Computed values

Compound	Space group	System	Functional	Remark	Result	measured
SrSn4	Cmcm	axes a < c < b	r2SCAN	-	unit cell dimension a 4.607 Å; cell parameter along the b axis 17.544 Å; lattice constant c 7.180 Å	a = 4.581, b = 17.315, c = 7.024 Å (orthorhombic Cmcm, 100 K, single crystal XRD, on the paper's own axes)
Si2H6 on α-cristobalite SiO2(101) with 4.9 single silanols per nm²	-	coverage 0.61 per nm², intact	RPBE-D3//r2SCAN+rVV10	the same calculation in r2SCAN+rVV10 missed its lab check	ΔE_ads (negative means binding) -0.30 eV	-
rutile PdO2	-	-	rev-vdW-DF2	not checked against measurements; counts from a falsely ferromagnetic state of an element; has imaginary modes; open d shells are described poorly without a U	harmonic formation free energy at 200 °C relative to solid Pd and gaseous O2 at 1 bar -0.149 eV atom⁻¹; harmonic formation free energy at 300 °C relative to solid Pd and gaseous O2 at 1 bar -0.094 eV atom⁻¹; harmonic formation free energy at 400 °C relative to solid Pd and gaseous O2 at 1 bar -0.040 eV atom⁻¹	-
hexafluorobutadiene adsorbed on bare monoclinic HfO2(-111)	-	coverage 0.76 per nm², intact	r2SCAN+rVV10	at best metastable, as a reacted form is lower in r2SCAN+rVV10	adsorbate charge state from Bader charge analysis (net charge, electron gain negative) -0.20 e; shift in the local vacuum level above the surface upon adsorption 0.52 eV	-
H-terminated 4H-SiC(0001)	-	reaction NH2(g) + H* → NH3(g) (abstraction by a radical) at a surface Si atom, 0.98 nm² cell	transition-state theory on HSE06-D3(BJ)//r2SCAN+rVV10 with a ωB97M-V cluster correction	r2SCAN+rVV10 missed its lab check on barriers	lg(r/s⁻¹) per vacant site for reaction from the gas phase at 1100 °C and 1 Torr 3.8; lg(r/s⁻¹) per vacant site for reaction from the gas phase at 1350 °C and 1 Torr 4.0; lg(r/s⁻¹) per vacant site for reaction from the gas phase at 1600 °C and 1 Torr 4.1	-
bare (111) face of copper	-	reaction Ru(EtCp)2 → C14H17Ru* + H* (by C-H scission; Ru(EtCp)2 = bis(ethylcyclopentadienyl)ruthenium) at a full inhibitor layer of diethyl sulfide (bound by Et2S → C4H9S* + ½ H2; 2.7 per nm²), less one molecule per cell,, 1.48 nm² cell, gas at 10 Pa	transition-state theory on rev-vdW-DF2//r2SCAN+rVV10	not checked against measurements; assumes that the H is carried off; the inhibitors move aside, over an unknown barrier; with estimated vibrations	log10 of the net turnover frequency in s⁻¹ at 150 °C, neglecting competing reactions -7.1; log10 of the net turnover frequency in s⁻¹ at 250 °C, neglecting competing reactions -5.9; log10 of the net turnover frequency in s⁻¹ at 350 °C, neglecting competing reactions -5.0	-
CH2CHC on Al-terminated Al3Ta(110)	-	-	r2SCAN+rVV10//rev-vdW-DF2	the same calculation in rev-vdW-DF2 missed its lab check	formation energy relative to CH4(g) and H2(g) 4.00 eV	-
free-standing (100) slab of monoclinic (P21/c) ZrO2 with 6 cation layers	-	in-plane lattice relaxed, with areas as cut, bare	r2SCAN+rVV10	not checked against measurements	mean surface M–(μ_2-O) bond distance 1.98 Å; average Bader charge of 2-fold coordinated surface O -1.21 e; mean surface M–(μ_4-O) bond distance 2.25 Å; average Bader charge of 4-fold coordinated surface O -1.39 e	-
BN	F-43m	Sb substituting for B (SbB)	HSE06	the host's gap may be too narrow	double donor level (2+/+) above E_v 3.92 eV; double donor level (2+/+) below E_c 1.87 eV; donor level (+/0) above E_v 4.65 eV; donor level (+/0) below E_c 1.14 eV	-
the gas-phase dissociation MoOF3 → MoF3 + O	-	-	PBE0-D3(BJ)//ωB97X-D3(BJ)	not checked against measurements	BDE at 0 K 5.79 eV	-
rearranged form of amorphous Si3N4 with NH2 and NH, after adsorbing 6.9 HF per nm²	-	removal of one surface atom as SiF4(g), 1.16 nm² cell	HSE06//r2SCAN+rVV10	not checked against measurements; a rebuilt layer, which a real surface needn't reach; an upper bound; one patch of a glass that a learned potential made	ΔE_removal at the most favorable site found, with any ligands drawn from the surface 4.12 eV	-
amorphous indium zinc oxide with an atomic In:Zn ratio of 5:1	-	In atom (bonded to 6 O; 3.98 Å from the defect) at an O vacancy (charge +2; the missing O was bonded to 4 In; nearest metals In at 2.1 Å, In at 2.2 Å, In at 2.4 Å, In at 2.8 Å and In at 3.6 Å)	r2SCAN	not checked against measurements; a learned potential made the glass; without the cell's charged background, about 0.2 eV higher per unit of positive charge; with the core hole its sign may differ	initial-state In 1s core-level binding energy shift relative to the In average in the defect-free film -0.19 eV; In 1s binding energy shift in the initial-state approximation, relative to the same atom without the defect -0.13 eV	-
amorphous phase of In-Ga-Zn-O with 2:1:1 cation stoichiometry	-	O atom (bonded to 2 In and 1 Ga at 1.94 to 2.22 Å), defect-free, quenched sample 6	HSE06 on r2SCAN geometries	such values missed their lab check; a learned potential made the glass	C_Q(¹⁷O) 2.94 MHz	-
the gas-phase reaction [In(NH2)]2 → 2 In(NH2)	-	-	a collision-limit estimate on ωB97M-V//PBE0-D3(BJ)	not checked against measurements	log10 of the upper limit to the high-pressure-limit rate constant (s⁻¹) at 200 °C 5.2; log10 of the upper limit to the high-pressure-limit rate constant (s⁻¹) at 300 °C 7.4; log10 of the upper limit to the high-pressure-limit rate constant (s⁻¹) at 400 °C 9.0	-
the aqueous cleavage of the Si-N bond of Si(OSiH3)2(NH2)-NHSiH3 (a cluster model of silicon oxynitride) by HF with H3O⁺	-	3 further explicit waters, etchant at 1 mol/L, its parts already together, associative path	PBE0-D3(BJ)/SMD//B3LYP-D4	this method missed its lab check	ΔG(INT3, adduct) vs. separated reactants at 25 °C -62.9 kJ/mol; ΔG(isolated reactants → Si–N cleavage TS4) at 25 °C -31.4 kJ/mol; ΔG of the product complex vs. separated reactants (25 °C) -93.0 kJ/mol	-
RhSi	P213	freestanding nanowire (growth direction [110], diameter 1.07 nm), 46 atoms per repeat, as Rh23Si23, 300 K, current along the wire	PBEsol + non-self-consistent spin-orbit coupling on rescaled r2SCAN geometries	not checked against measurements	ballistic Landauer conductance at μ − E_F = -0.2 eV 1.07 G₀; ballistic Landauer conductance at μ − E_F = -0.1 eV 1.35 G₀; ballistic Landauer conductance at μ − E_F = +0.1 eV 1.45 G₀; ballistic Landauer conductance at μ − E_F = +0.2 eV 1.13 G₀	-
gas-phase reaction SeMe(NHtBu) → SeMe + NHtBu	-	-	a collision-limit estimate on CCSD(T)//PBE0-D3(BJ)	not checked against measurements	log10 of the upper limit to the high-pressure-limit rate constant (s⁻¹) at 200 °C -6.2; log10 of the upper limit to the high-pressure-limit rate constant (s⁻¹) at 300 °C -1.8; log10 of the upper limit to the high-pressure-limit rate constant (s⁻¹) at 400 °C 1.3	-
amorphous gallium zinc oxide with an atomic Ga:Zn ratio of 1:1	-	Zn atom (bonded to 4 O; 3.96 Å from the defect) at an O vacancy holding one H (charge +1; as H on metal; the missing O was bonded to 1 Ga and 3 Zn; nearest metals Zn at 1.7 Å, Zn at 1.8 Å, Zn at 2.6 Å, Ga at 3.2 Å and Ga at 3.2 Å)	LAK on r2SCAN geometries	such values missed their lab check; a learned potential made the glass; includes a lasting rearrangement of the glass	C_Q(⁶⁷Zn) 17.9 MHz	-
amorphous indium gallium oxide with an atomic In:Ga ratio of 1:5	-	O atom (of a hydroxyl; neighbours Ga at 1.85 Å (which has 4 O), Ga at 1.97 Å (5 O); H at 1.019 Å; 1.02 Å from the defect) at interstitial H (charge -1; as a hydroxyl; nearest metals Ga at 2.5 Å, Ga at 2.5 Å, Ga at 2.7 Å, Ga at 3.0 Å and Ga at 3.1 Å)	r2SCAN	not checked against measurements; a learned potential made the glass; metals trap two of the electrons, and in HSE06 such forms are almost never as stable as charge +1; includes a lasting rearrangement of the glass; without the cell's charged background, about 0.2 eV higher per unit of positive charge; with the core hole its sign may differ	initial-state O 1s core-level binding energy shift relative to the O average in the defect-free film 0.10 eV; O 1s binding energy shift in the initial-state approximation, relative to the same atom without the defect 0.42 eV	-
Mo2CoB2	Immm	r2SCAN structure, axes a < b < c	r2SCAN+SOC	-	G/A (ballistic) across (111) 0.719 ×10¹⁵ S/m²	-
one Li atom on free-standing monolayer 1H-WS2 with a vacancy of one W and all its six S neighbours	-	where it lands	r2SCAN+rVV10	this method missed its lab check	out-of-plane distance from the centre plane of the sheet 0.62 Å	-
smooth, clean C40-TaSi2(10-11) surface, Si-terminated	-	cut with its top layer 0.67 Å above the next (Si) layer, primitive surface cell	r2SCAN	not checked against measurements; a lower electronic state was found but not used	electron band-switching probability on reflection 0.19	-
AlF3/α-AlF3(01-12) with one AlF3 unit added	-	reaction Al* + 3 F* + 3 H2(g) → AlH3(g) + 3 HF(g) at the added Al atom (originally bonded to 5 F), 1.92 nm² cell	rev-vdW-DF2//r2SCAN+rVV10	r2SCAN+rVV10 missed its lab check on which materials etch	net reaction energy per atom removed 7.96 eV	-
the aqueous reaction NH2OH + Si(OH)3(NH2) → NH3 + Si(OH)3(ONH2)	-	undissociated molecules at 1 mol/L in pure water, no explicit solvent	LC-ωPBE-D3(BJ)/SMD//B3LYP-D4	checked against only a few measurements	Gibbs free energy change for the reaction at 25 °C -25.4 kJ/mol	-
interstitial Mo atom in borosilicate glass with a B:Si ratio of 4:15	-	charge +2, Fermi level at mid-gap, mean over cells' lowest sites	r2SCAN+rVV10 on r2SCAN geometries	not checked against measurements; the glass is a bond-switching model	formation energy with μ_Mo = E(bulk Mo) 5.46 eV; incorporation energy relative to an isolated Mo atom -0.53 eV	-
thermal ALD of Ir on Ir(111) using CpIr(1,3-butadiene) and (CH3)2NNH2	-	doses: 10 Pa for 2 s then 100 Pa for 10 s, with 5 s purges	a mean-field microkinetic model on RPBE//rev-vdW-DF2 (worse than guessing on published processes)	this model missed its lab check; the model has no sink for the precursor's carbon, so any that stays limits growth; no growth of Ir; that may be false, as this functional puts deposition too far uphill	net Ir gain per ALD cycle at a substrate temperature of 300 °C 0.00 atoms/nm²; net Ir gain per ALD cycle at a substrate temperature of 400 °C 0.00 atoms/nm²	-
vapor-phase SiH2 insertion into a bond of Si2H6 producing Si3H8	-	-	PW6B95-D3(BJ) on a saddle from the learned potential OrbMol-v2	not checked against measurements; DFT didn't confirm this saddle	electronic energy change from the separated reactants to the transition structure on the singlet potential energy surface -78.0 kJ/mol	-
the gas-phase dissociative electron attachment e⁻ + CuCp(OH) → Cu(OH)⁻ + Cp	-	-	PBE0-D3(BJ)//ωB97X-D3(BJ)	not checked against measurements; the double hybrid and the other functionals disagree	thermochemical onset at 0 K 1.18 eV	-
ScGe2	Cmcm	-	RPBE + Boltzmann transport	the same calculation in r2SCAN missed its lab check	phonon-limited electrical resistivity along a at 295 K 21.0 uOhm cm; ρ_b(295 K), phonon-limited 29.3 uOhm cm; electron-phonon resistivity at 295 K along [001] 14.1 uOhm cm; direction-averaged phonon-limited resistivity at 295 K 19.6 uOhm cm	-
cleavage of the Si–N bond of the silicon nitride cluster model Si(NH2)3-N(SiH3)2 by HF in aqueous solution	-	3 further explicit waters, etchant at 1 mol/L, associative path	ωB97M-V/C-PCM//B3LYP-D4	this method missed its lab check; in ωB97M-V/SMD it lies below a neighboring minimum, so is no barrier from that side	Gibbs free energy at 25 °C of the fifth transition structure (breaking Si–N bond) referenced to the infinitely separated reactants 14.8 kJ/mol	-
cleavage of the Si–N bond of the silicon nitride cluster model SiF3-NHSiH3 by H2SO4 in aqueous solution	-	3 further explicit waters, etchant at 1 mol/L, its parts already together, associative path	ωB97M-V/SMD//B3LYP-D4	this method missed its lab check	complexation free energy at 25 °C (reactant complex minus separated reactants) 31.2 kJ/mol; Gibbs free energy change at 25 °C from the separated reactants to transition state 1 (Si-O bond-forming step) 40.6 kJ/mol; ΔG for forming the first intermediate, an adduct, from the separate reactants at 25 °C 30.5 kJ/mol; ΔG‡(TS2, H transfer) measured from the separated reactants at 25 °C 36.1 kJ/mol; Gibbs free energy change from the separated reactants to the second intermediate, an adduct, at 25 °C -0.3 kJ/mol; ΔG of the product complex vs. separated reactants (25 °C) -34.3 kJ/mol	-
clean NiAl(110)	-	Ga atom (in C4H10Ga; bonded to 2 C, and to 2 Ni and Al of the surface) of reacted GaEt3 (split into C4H10Ga (on Al and Ni) and C2H5 (on Al and Ni)), coverage 1.08 per nm²	r2SCAN on r2SCAN+rVV10 geometries	other products may be lower	ground-state QTAIM charge of Ga 0.73 e; QTAIM charge of Ga in the presence of the core hole, including the hole's charge 0.64 e; increase in the adsorbate's Bader electron population with the core hole (an overestimate of the charge transfer) 1.00	-